ordered WSe0.5Te1.5 (space group P3m1, trigonal), under uniaxial strain of -4.5% in the [1-100] direction, other dimensions fixed; HSE06@PBE; calculated band gap 1.07 eV
ZnSiO3 (space group Imm2, orthorhombic), +2.4% uniaxial strain parallel to [100]; rigid-ion Morse (force field); volume per atom 9.2 Å^3/atom; vs experimental value: unstrained ZnSiO3 (C2/c): volume = 11.05 Å³/atom (diffraction)